Computed values

Calculations on trigonal Hg<sub>3</sub>RuO<sub>2</sub>F<sub>6</sub> (space group P-3m1, no. 164) with HSE yield a calculated band gap E<sub>g</sub> of 2.48 eV.
Calculations on triclinic CaZn<sub>3</sub>V<sub>4</sub>O<sub>12</sub> (space group P-1, no. 2) with r²SCAN+U yield a stiffness matrix element C<sub>24</sub> of 4.7 GPa, a stiffness matrix element C<sub>25</sub> of -11.4 GPa, a stiffness matrix element C<sub>26</sub> of 22.2 GPa, a stiffness matrix element C<sub>34</sub> of 0.2 GPa, a stiffness matrix element C<sub>35</sub> of 6.7 GPa and a stiffness matrix element C<sub>36</sub> of -19.7 GPa.
With r²SCAN, we obtain for monoclinic Y<sub>2</sub>Fe<sub>2</sub>B<sub>2</sub>C (space group C2/m, no. 12) (remark: metallic, and in good metals electrons carry most of the heat) a Pugh's ratio B/G of 1.64, a longitudinal sound velocity of 6.48 km s⁻¹, a speed of sound (transverse waves) of 3.76 km s⁻¹, a Debye velocity of 4.17 km s⁻¹, a Debye temperature of 523 K and an amorphous limit of the lattice thermal conductivity of 1.4 W/m·K.
With HSE, we obtain for monoclinic Tl<sub>2</sub>Te<sub>2</sub>Se<sub>3</sub> (space group C2/m, no. 12) a calculated band gap E<sub>g</sub> of 0.00 eV.
Calculations on monoclinic PtCuZn<sub>4</sub> (space group C2/m, no. 12) with r²SCAN yield an E<sub>f</sub> of -0.28 eV per atom.
With r²SCAN shifted to the HSE06 gap, we obtain for triclinic GaPOS<sub>3</sub> (space group P1, no. 1) a photon energy hν at the 1 per micron onset of direct absorption of 4.32 eV, a calculated absorption onset energy minus bandgap of 0.18 eV, a photon energy hν at the 10 per micron onset of direct absorption of 4.44 eV, a direct absorption coefficient at 589 nm of 0.00 per μm and a photovoltaic efficiency limit of a 0.5 μm film from direct optical transitions of 0.0 %.
With r²SCAN, we obtain for AcCO (space group C2/m) an electron effective mass of 1.90 m0.
With r²SCAN, we obtain for orthorhombic ZrTaAl<sub>2</sub> (space group Pnma, no. 62) an intraband plasma frequency of 3.13 eV, a r.m.s. Fermi speed of 4.18 ×10⁵ m/s, a bulk resistivity × electron mean free path of 22.0 ×10⁻¹⁶ Ω m², a minimum plasma frequency of 2.50 eV, a maximum Drude plasma frequency of 4.08 eV and a product of resistivity and electron mean free path along the most favourable axis of 12.8 ×10⁻¹⁶ Ω m².
With r²SCAN, we obtain for MoSb2O6 (space group P-1) an atomic volume of 14.3 Å^3/atom. Experimentally, MoSb2O6 (P-1) has a volume of 14.04 Å³/atom (diffraction).
Calculations on orthorhombic Ba<sub>3</sub>Ni<sub>2</sub>Sn<sub>7</sub> (space group Cmmm, no. 65) with r²SCAN yield an interband imaginary permittivity ε″ at 0.5 eV of 53, an interband imaginary permittivity ε″ at 0.75 eV of 41, an interband imaginary permittivity ε″ at 1 eV of 35, an interband imaginary permittivity ε″ at 1.25 eV of 24, an interband imaginary permittivity ε″ at 1.5 eV of 20 and an interband imaginary permittivity ε″ at 2 eV of 15.
With r²SCAN+rVV10, we obtain for BaLaCuTeSeS (space group Pnma) a barium 5p occupation number per atom of 6.0, a barium 5p band centre (filled states only, valence band top at zero) of -12.99 eV, a lanthanum 5d occupation number per atom of 1.8, a lanthanum 4f occupation number per atom of 0.2, a lanthanum 4f band centre (filled states only, valence band top at zero) of -1.51 eV and a copper 3d occupation number per atom of 9.8.
Calculations on monoclinic La<sub>4</sub>PCl<sub>5</sub> (space group C2/m, no. 12) with r²SCAN+rVV10 yield a small-sphere absorption in water over the 400–700 nm range of 24 μm²/μm³ and a small-sphere absorption in water over the 700–1350 nm range of 14 μm²/μm³.